Calculated properties

PbCdTe2 (space group Cm, no. 8); GGA-PBEsol; effective mass of electrons: 0.81 mₑ
LuInGa2O6 (space group P-3m1); LAK; effective mass of electrons: 0.32 mₑ
Ca2MgCdN2I2 (space group Cmm2, no. 35); GGA-PBEsol; effective mass of electrons: 0.27 mₑ
ordered Ga0.2Al0.8P (space group Imm2, no. 44), +1% strain along [010], no Poisson relaxation; r²SCAN (remark: doubtful); effective mass of electrons: 0.34 mₑ
InGaZnO4 (IGZO) (space group R3m, no. 160), -3% strain along [11-20], no Poisson relaxation; PBE+D3(BJ); effective mass of electrons: 0.20 mₑ [measured: unstrained InGaZnO4 (amorphous): electron mass 0.34 m_e]
MoTe4Br (space group P-1), at 4 GPa; LDA (remark: doubtful); effective mass of electrons: 0.33 mₑ
Bi3InS3Se3 (space group R3m, no. 160), (001) plane strained biaxially by +2%; revPBE+D3(BJ); effective mass of electrons: 0.20 mₑ
sphalerite (zinc sulphide), (001) plane strained biaxially by +1.6%; LDA; effective mass of electrons: 0.17 mₑ [measured: unstrained ZnS (F-43m): electron mass 0.2 m_e (infrared cyclotron resonance in pulsed fields)]
CsSrCl3 (cesium strontium chloride) (space group P1, no. 1); GGA-PBE; effective mass of electrons: 0.42 mₑ
Zn3CdSnSiO8 (space group R3m); GGA-PBEsol; effective mass of electrons: 0.23 mₑ
Si8CGe7 (space group C2, no. 5), (001) plane strained biaxially by +1.5%; LDA (remark: doubtful: the gap is so narrow that the bands may be inverted); effective mass of electrons: 0.28 mₑ
Mg2SnGeO6 (space group R3, no. 146); rSCAN; effective mass of electrons: 0.32 mₑ
BiAlO3 (space group R32); GGA-PBE; effective mass of electrons: 0.59 mₑ
Pb3HfTi2O9 (space group Cmmm, no. 65); PBEsol+U (remark: doubtful); effective mass of electrons: 0.80 mₑ
TiSiO4 (space group P-421m); r²SCAN; effective mass of electrons: 2.25 mₑ
TiSi3O8 (space group P3m1, no. 156), (10-10) plane strained biaxially by +3%; optB88-vdW (remark: doubtful); effective mass of electrons: 5.21 mₑ
Zr3Sn3N8 (space group R3); LDA; effective mass of electrons: 0.28 mₑ
Zn2HfSnO6 (space group R3, no. 146), external pressure of 4 GPa; r²SCAN; effective mass of electrons: 0.32 mₑ
CaPbTi2O6 (space group P4/mmm, no. 123), same cell size and shape as CaPbHf2O6; GGA-PBEsol (remark: doubtful); effective mass of electrons: 0.69 mₑ
CsPbClBr2 (space group P4/mmm, no. 123); LDA; effective mass of electrons: 0.22 mₑ
TlLuO2 (space group R-3m, no. 166); r²SCAN; effective mass of electrons: 0.56 mₑ
HfZrSi2O8 (space group Cmm2, no. 35), same cell size and shape as HfZrTi2O8; LDA; effective mass of electrons: 0.73 mₑ
Mg3CdZn2O6 (space group P3m1, no. 156); r²SCAN; effective mass of electrons: 0.35 mₑ
cubic zirconium dioxide (space group Fm-3m, no. 225), external pressure of 5 GPa; WC; effective mass of electrons: 0.77 mₑ